DFT results

According to DFT-r2SCAN, MoW3 (space group P2/m) has an atomic volume of 15.8 A^3/atom.

At the DFT-PBEsol level, CNTi4 (space group I-4m2) shows an atomic volume of 12.7 A^3/atom.

According to SevenNet-0 (machine-learned potential), BaHfO6PbSn (space group P4mm) (1 + 1 superlattice) has an atomic volume of 14.5 A^3/atom.

At the DFT-PBEsol level, AlCTi3 (space group Pm-3m) shows an atomic volume of 14.2 A^3/atom.

At the DFT-PBEsol level, NbMoCSi (space group P3m1) shows an atomic volume of 12.9 A^3/atom.

According to DFT-PBEsol, chalcopyrite silver aluminium selenide has an atomic volume of 24.1 A^3/atom. In experiments on AgAlSe2 (I-42d), the volume is 23.83 Å³/atom (diffraction).

According to DFT (LDA), CdMgS4Zn2 (space group P3m1) (2 + 2 superlattice) has an atomic volume of 21.0 A^3/atom.

According to DFT-r2SCAN, Sc (space group Fm-3m) has an atomic volume of 25.1 A^3/atom. In the lab, it shows a volume of 23.41 Å³/atom (diffraction).

According to DFT-r2SCAN, AsBiCoPd (space group Pmm2) has an atomic volume of 18.1 A^3/atom.

According to DFT-PBE, Ge3Si3Sn2 (space group P21) (2 + 2 superlattice) has an atomic volume of 25.2 A^3/atom.

At the PET-OMAD-S (machine-learned potential) level, In2AlGaSb4 (space group Pm) (1 + 1 superlattice) shows an atomic volume of 31.7 A^3/atom.

According to MACE-MPA-0 (machine-learned potential), Ga2InP3 (space group P3m1) has an atomic volume of 22.8 A^3/atom.

At the GFN1-xTB (tight binding) level, tungsten sulfoselenide (space group R3m) (4 + 4 superlattice) shows an atomic volume of 17.9 A^3/atom.

According to MACE-MPA-0 (machine-learned potential), TaHfVC2 (space group R3m) has an atomic volume of 12.6 A^3/atom.

At the MACE-MPA-0 (machine-learned potential) level, KLaO6RuTi (space group P4mm) (1 + 1 superlattice) shows an atomic volume of 12.5 A^3/atom.

At the DFT-PBEsol level, TaNbAsP (space group Imm2) shows an atomic volume of 16.3 A^3/atom.